Computed values

| Formula | Symmetry | Case | Method | Remark | Result | experiment |
|---|---|---|---|---|---|---|
| MgNiO2 | I41/amd | +1% biaxial strain in the (001) plane | HSE06 | not the ground state; without LO-TO splitting | top zone-centre optical mode 527 cm-1 | - |
| rhombohedral InGa3PAs3 | R3m, #160 | +2% uniaxial strain along [1-100] | r²SCANh | - | theoretical smallest direct gap 0.873 eV; E_strained − E_unstrained 3.290 meV/atom; tension-positive uniaxial stress 2.256 GPa | - |
| tetragonal CaAuZn3 | I4mm, #107 | - | r²SCAN | - | a-axis lattice constant 4.137 angstrom; unit-cell parameter c 11.24 angstrom; ρ_calc 7.480 g/cm³; mean nearest-neighbor separation 2.659 angstrom | - |
| tetragonal gallium niobate (GaNbO4) | I-4, #82 | on the lattice of GaVO4 | PBEsol | without LO-TO splitting | top zone-centre optical mode 960 cm-1 | - |
| Ga7N3Sb2As2 | P1 | - | LDA | doubtful: it includes the strain energy of another functional's geometry | heat of formation -0.27 eV atom⁻¹ | - |
| B2 NiMn | Pm-3m | +3% uniaxial strain along [001] | PBEsol | - | volume 11.8 Å^3/atom | unstrained NiMn (Pm-3m): volume 13.23 Å³/atom (diffraction) |
| K3TlBr4 | Pm-3m | - | TASK | - | direction-averaged hole mass mh (harmonic mean) 0.477 m₀ | - |
| orthorhombic ordered V3Mo0.5W1.5 | Amm2, #38 | - | r²SCAN | - | density of states within about 0.2 eV of the Fermi energy 0.975 states/eV per atom | - |
| tetragonal YScCu | I4mm, #107 | on the lattice of YScAg | LAK | - | density of states within about 0.2 eV of the Fermi energy 0.906 states/eV per atom; mean magnitude of the group velocity on the Fermi surface 2.755 10⁵ m/s; largest single-site spin moment (m_max) 0.000 μ_B | - |
| BaCoSiO6 | P312 | - | MN15-L | not the ground state | largest single-site spin moment (m_max) 2.251 μ_B | - |
| rhombohedral ordered Mg0.5Hg0.5O | R-3m, #166 | - | MACE-MPA-0 (machine-learned potential) | - | volume 14.0 Å^3/atom | - |
| orthorhombic SrCdO2 | Pnma, #62 | - | HSE06 | - | theoretical smallest direct gap 2.105 eV | - |
| L12 PtPd3 | Pm-3m, #221 | - | optB86b-vdW | doubtful | mean magnitude of the group velocity on the Fermi surface 2.545 10⁵ m/s | - |
| trigonal Zn6S4SeTe | P3m1, #156 | - | PET-OMat-S (machine-learned potential) | - | K0 59 GPa | - |
| rhombohedral AlB3N3Sb | R3m, #160 | - | AM05 | - | heat of formation -0.23 eV atom⁻¹ | - |
| cubic Fe3Ge | Pm-3m, #221 | -3% uniaxial strain along [111], other dimensions held | HSE06 | doubtful | E_strained − E_unstrained 11.09 meV/atom | - |